DFT results

DD-RSH-CAM run on MgTa2O6 (P42/mnm) finished: theoretical direct gap E_g,dir = 5.545 eV [expt.: optical gap = 4.28 eV (at an unstated temperature, from the absorption edge in transmission, on a single crystal)]
LDA run on KRbRuS2Cl4 (I-4m2) finished: conduction-band effective mass = 1.03 m_e
r²SCAN+D3(BJ)-ATM run on tetragonal Cd5In2S8 (I-4m2, No. 119) finished: conduction-band effective mass = 0.18 m_e
MACE-MPA-0 (machine-learned potential) run on tetragonal CsKS (P4_2/mmc, No. 131) (remark: without LO-TO splitting) finished: highest phonon wavenumber at q = 0 (without LO–TO splitting) = 152 cm^-1
GGA-PBEsol run on HfFeIrZn (F-43m), on the lattice of TiFeIrZn finished: electronic DOS in a window of about ±0.2 eV centered on the Fermi energy = 1.012 states/eV per atom, mean carrier speed at the Fermi energy = 2.450 10⁵ m/s, degree of spin polarisation around E_F = -57.92 %, highest spin magnetic moment among all atomic sites = 0.620 μ_B
PBEsol+DMFT run on NbRh2Al (P4/mmm) finished: highest long-lived on-site d-electron moment in the paramagnetic (PM) phase = 0.099 μ_B, largest instantaneous d-shell magnetic moment = 1.716 μ_B, ratio of the quasiparticle effective mass to the band mass = 1.112
HSE run on monoclinic Si3GeC6 (Cm, No. 8), +1.5% biaxial strain in the (100) plane finished: lowest zone-center optical phonon frequency (negative if imaginary) = 172.9 cm^-1
rMGGAC run on tetragonal BaYSe2F (P4/mmm, No. 123) finished: reciprocal of the direction-averaged inverse hole effective mass = 0.515 m_e